DFT results

With PBEsol, we obtain for Hf2Ta2NbC5 in R-3m, rhombohedral (+1% biaxial strain in the (0001) plane) a cell volume per atom of 11.6 A^3/atom. Calculations on cinnabar (HgS) in P3_221, trigonal with PET-MAD-S 1.6+D3(BJ) (machine-learned potential) yield a cell volume per atom of 23.9 A^3/atom. Experiment gives HgS (P3221) a volume of 23.55 Å³/atom (diffraction). Calculations on hcp Ag in P63/mmc (-3% biaxial strain in the (0001) plane) with PBE yield a cell volume per atom of 17.3 A^3/atom. When unstrained Ag (P63/mmc) is measured, the volume is 17.81 Å³/atom (diffraction). With PBE, we obtain for SnVGe2 in Pmm2, orthorhombic a cell volume per atom of 23.6 A^3/atom. Calculations on In2PAs in P-4m2 (at 4 GPa) with SevenNet-l3i5 (machine-learned potential) yield a cell volume per atom of 26.3 A^3/atom. Calculations on ordered Ba0.5Sr0.5TiO3 in P4/mmm, tetragonal (-1% uniaxial strain along [001]) with r²SCAN+D3(BJ) yield a cell volume per atom of 12.2 A^3/atom. With PBEsol, we obtain for La2IrIn8 in P4/mmm, tetragonal (+1.2% biaxial strain in the (001) plane) a cell volume per atom of 24.7 A^3/atom. When unstrained La2IrIn8 (P4/mmm) is measured, the volume is 24.79 Å³/atom (293 K, diffraction). With r²SCAN+D3(BJ), we obtain for In3P2As in Imm2, orthorhombic a cell volume per atom of 26.2 A^3/atom.